Simulation summary

Compound  Symmetry  System  Method  Remark  Highest zone-center phonon frequency [cm-1]  expt.
MgGeO3  R-3  on the lattice of MgSiO3  PBE  without LO-TO splitting  767  unstrained MgGeO3 (R-3): highest zone-centre phonon 719 cm⁻¹ (powder, 293 K, Raman spectroscopy)
3R-MoS2  R3m  -1% biaxial strain in the (0001) plane  PBE+D3(BJ)  without LO-TO splitting  467  unstrained MoS2 (P63/mmc): highest zone-centre phonon 470 cm⁻¹ (300 K, infrared reflectivity)
CaMg2PBi  P3m1  -  PET-OMat-S+D3(BJ) (machine-learned potential)  without LO-TO splitting  308  -
ordered Cd0.5Zn0.5S  #156  -  Stillinger-Weber (force field)  without LO-TO splitting  448  -
AsIn3PSb  #156  -  PBE  without LO-TO splitting  276  -
cubic perovskite F3KMg  #221  -  PBE  without LO-TO splitting  429  highest zone-centre phonon 456.7 cm⁻¹ (single crystal, infrared reflectivity at room temperature)
FeSi-type CoSi  -  -  PET-OMAD-S (machine-learned potential)  without LO-TO splitting  435  highest zone-centre phonon 423.4 cm⁻¹ (B20 cubic, single crystal, 40 K, inelastic neutron scattering)
1T-PtSe2  P-3m1  at 1.5 GPa  LDA  without LO-TO splitting  222  -
ordered CoGe0.5Si0.5  #4  +2.4% uniaxial strain along [001], other dimensions held  PET-MAD-S 1.6+D3(BJ) (machine-learned potential)  without LO-TO splitting  419  -
Ti4AlC2Bi  P-6m2  -  PET-MAD-S 1.6 (machine-learned potential)  without LO-TO splitting  595  -
Sc5GaN6  P-6m2  -  r2SCAN  without LO-TO splitting  705  -
SrTl  Pm-3m  on the lattice of SrHg  MACE-MPA-0 (machine-learned potential)  without LO-TO splitting  92  -
CoGeMgO4  #74  -  rigid-ion Morse (force field)  without LO-TO splitting  835  -
cubic Li3Bi  Fm-3m  +2.4% biaxial strain in the (001) plane  PBEsol  without LO-TO splitting  328  -
ordered Mg0.5Zn2.5Bi2  #111  -  PET-OMat-S (machine-learned potential)  without LO-TO splitting  193  -
wurtzite InN  P63mc  -2.4% biaxial strain in the (11-20) plane  GFN1-xTB (tight binding)  without LO-TO splitting  444  InN (F-43m): highest zone-centre phonon 457 cm⁻¹ (film, Raman scattering)
FeMnNiPd  #47  -  SevenNet-l3i5 (machine-learned potential)  without LO-TO splitting  223  -
Hg3La  #221  -  PBEsol  without LO-TO splitting  101  -
CdTe3Zn2  #119  +1.5% shear strain between [001] and [110]  PBE  without LO-TO splitting  176  -
Zr4Mo2BN  P-3m1  -  PET-MAD-S 1.6 (machine-learned potential)  without LO-TO splitting  575  -
ferroelectric NNaO2  -  +1.6% uniaxial strain along [001]  PBEsol  without LO-TO splitting  1341  unstrained NNaO2 (ferroelectric, Imm2): highest zone-centre phonon 1320 cm⁻¹ (298 K, A1 internal mode nu1, only TO modes listed)
HgO  F-43m  -  PBEsol  without LO-TO splitting  191  -
Li2MoO6Ti  #146  -  PET-OMAD-S+D3(BJ) (machine-learned potential)  without LO-TO splitting  889  -
ordered AlP0.5As0.25Sb0.25  #160  -  GFN1-xTB (tight binding)  without LO-TO splitting  455  -